{"compound": "rhombohedral Rb4Pt3S5", "space_group": "#148", "method": "r2SCAN", "volume [Å³ per atom]": 28.2}
{"compound": "tetragonal Pd5ZnS", "space_group": "#123", "method": "r2SCAN", "volume [Å³ per atom]": 14.9}
{"compound": "tetragonal NbO(PO4)", "space_group": "#129", "method": "HSE06", "volume [Å³ per atom]": 12.2, "lab value": "NbO(PO4) (P4/n): volume = 11.97 Å³/atom (298 K, diffraction)"}
{"compound": "W2Si3As3SeS3", "space_group": "R3", "method": "r2SCAN+D4", "volume [Å³ per atom]": 21.6}
{"compound": "orthorhombic Bi5Ga4O11", "space_group": "#26", "method": "r2SCAN+rVV10", "volume [Å³ per atom]": 15.7}
{"compound": "tetragonal ZnBe4Se5", "space_group": "#82", "method": "r2SCAN", "volume [Å³ per atom]": 18.2}
{"compound": "monoclinic GeAs2Te4", "space_group": "#12", "method": "r2SCAN+rVV10", "volume [Å³ per atom]": 28.7}
{"compound": "ScNbO4", "space_group": "I41/a", "method": "HSE06", "volume [Å³ per atom]": 11.8}
{"compound": "Au8Si3", "space_group": "Ibam", "method": "r2SCAN", "volume [Å³ per atom]": 17.8}
{"compound": "tetragonal Be2SiC2", "space_group": "#137", "method": "r2SCAN", "volume [Å³ per atom]": 8.2}
{"compound": "tetragonal Fe2NiH", "space_group": "#107", "method": "r2SCAN", "volume [Å³ per atom]": 9.0}
{"compound": "Zr3NbO3NS4", "space_group": "P21", "method": "r2SCAN", "volume [Å³ per atom]": 15.3}